Simulation summary

According to PBE+D3(BJ), SbSeI in Pnma has an a-axis length of 8.618 Å, a b lattice parameter of 4.112 Å and a c of 10.41 Å. In the lab, it shows a = 8.698, b = 4.127, c = 10.412 Å (structure determination, on the paper's own axes).
At the PW91 level, the (11-20) surface plane of β-disodium disulfide in #194 (11.1 Å thick film) shows an electron affinity (EA) of 2.87 eV.
At the hybrid DFT (HSE06) level, a Mo<sub>Ta</sub> center (site 1 of 2) in LuScTa<sub>2</sub>O<sub>8</sub> in #3 (substituted fraction x = 1/4) shows a calculated maximum bandgap in the neighbourhood of the Fermi energy of 2.147 eV, a calculated energy gap between occupied and unoccupied states of 2.102 eV, a total spin moment per cell of 1 μ_B and a largest on-site spin moment of 0.836 μ_B.
At the HSE06@PBE level, an In<sub>Al</sub> center in ordered AlSb<sub>0.5</sub>As<sub>0.5</sub> in #115 (substituted fraction x = 1/16) shows a calculated maximum bandgap in the neighbourhood of the Fermi energy of 1.281 eV and a calculated energy gap between occupied and unoccupied states of 1.281 eV.
At the PET-OMAD-S (machine-learned potential) level, orthorhombic palladium monogermanide shows a volume per atom of 15.8 Å³ per atom. Experiment gives it a volume of 15.75 Å³/atom (diffraction).
At the SCAN level, the (10-10) surface of HfTi2N3 in P-3m1 (5.3 Å film) (remark: doubtful: the average over energy may be far from the value at the Fermi level itself, and can even change the other way) shows a density of states within about 0.2 eV of the Fermi energy of 0.382 states/eV per atom.
According to DFT (r2SCAN), the (110) surface plane of D03 Fe<sub>3</sub>Ga (8.0 Å thick film) has a magnetic moment per atom of 1.93 μB/atom.
At the PET-OMAD-S (machine-learned potential) level, the (11-20) surface plane of InGaAsSb in #160 (6.6 Å thick film) shows a γ<sub>surf</sub> of 0.41 J/m².